{"formula": "NbTiSi2P2", "sg": "P4mm, No. 99", "xc": "r²SCAN", "electric field gradient V_zz at Ti [×10²¹ V/m²]": -1.43, "asymmetry parameter η of the Ti EFG tensor": 0.00, "abs(C_Q) for Ti [MHz]": 8.57, "maximum titanium nuclear quadrupole resonance (NQR) frequency [MHz]": 1.84, "electric field gradient V_zz at Nb [×10²¹ V/m²]": -3.19, "asymmetry parameter η of the Nb EFG tensor": 0.00}
{"formula": "Sn3PtLa", "sg": "P2_1/m, No. 11", "xc": "r²SCAN", "minimum platinum–tin bond distance d_min [Å]": 2.62, "minimum lanthanum–tin bond distance d_min [Å]": 3.18}
{"formula": "Pu2AgRbS4", "sg": "Cmcm, No. 63", "xc": "r2SCAN+rVV10", "magnetic moment per atom [μB/atom]": 1.25}
{"formula": "K3TeF", "sg": "Pm-3m", "xc": "r2SCAN+rVV10", "electric field gradient V_zz at K [×10²¹ V/m²]": -1.80, "asymmetry parameter η of the K EFG tensor": 0.00, "abs(C_Q) for K [MHz]": 2.63, "maximum potassium nuclear quadrupole resonance (NQR) frequency [MHz]": 1.31, "electric field gradient V_zz at Te [×10²¹ V/m²]": 0.00, "electric field gradient V_zz at F [×10²¹ V/m²]": 0.00}
{"formula": "ZrP2Se6", "sg": "R3, No. 146", "xc": "r2SCAN+rVV10", "rate of change of the band gap with pressure [meV/GPa]": -174, "calculated ∂E_g/∂(ln V) [eV]": 2.78, "calculated slope of the minimum direct gap vs. ln(V/V_0) [eV]": 3.23, "bulk modulus under hydrostatic loading [GPa]": 16.0}
{"formula": "beta-SbO2", "sg": "C2/c, No. 15", "xc": "r²SCAN", "second-order elastic constant C11 [GPa]": 272, "second-order elastic constant C12 [GPa]": 54.6, "second-order elastic constant C13 [GPa]": 53.8, "second-order elastic constant C22 [GPa]": 195, "second-order elastic constant C23 [GPa]": 67.3, "second-order elastic constant C33 [GPa]": 180}
{"formula": "Ba2AgGaSe5", "sg": "Cmc21", "xc": "r2SCAN+rVV10", "minimum gallium–selenium bond distance d_min [Å]": 2.37, "first-neighbor distance r(Se–Se) [Å]": 2.45, "minimum silver–selenium bond distance d_min [Å]": 2.76, "minimum barium–selenium bond distance d_min [Å]": 3.18}
{"formula": "Sn4PdIr", "sg": "P4/mmm, No. 123", "xc": "r²SCAN", "unscreened Drude plasma energy [eV]": 5.23, "minimum Drude plasma frequency over polarization directions [eV]": 4.95, "lowest plasmon energy ħω_pl [eV]": 15.25, "solar absorptance at zero transmittance [%]": 41, "luminous transmittance of a 10 nm thick film [%]": 21, "width of the hyperbolic frequency range [eV]": 0.00}
{"formula": "Zn10Au3Ag3", "sg": "P-62m, No. 189", "xc": "r²SCAN", "imaginary dielectric function ε_2 (interband only) at 3 eV": 8.5, "imaginary dielectric function ε_2 (interband only) at 5 eV": 3.0}
{"formula": "Nb3O7F", "sg": "Cmmm, No. 65", "xc": "HSE", "calculated bandgap [eV]": 2.21, "measured": "band gap = 3.39 eV (powder, UV-Vis diffuse reflectance)"}
{"formula": "V(C4O4)F·2H2O", "sg": "P2_1/c, No. 14", "xc": "r2SCAN+U+rVV10", "energy above the convex hull [meV/atom]": 180, "density ρ [g/cm3]": 2.28}
{"formula": "C12H15NO4S", "sg": "P-1, No. 2", "xc": "HSE", "calculated bandgap [eV]": 4.27}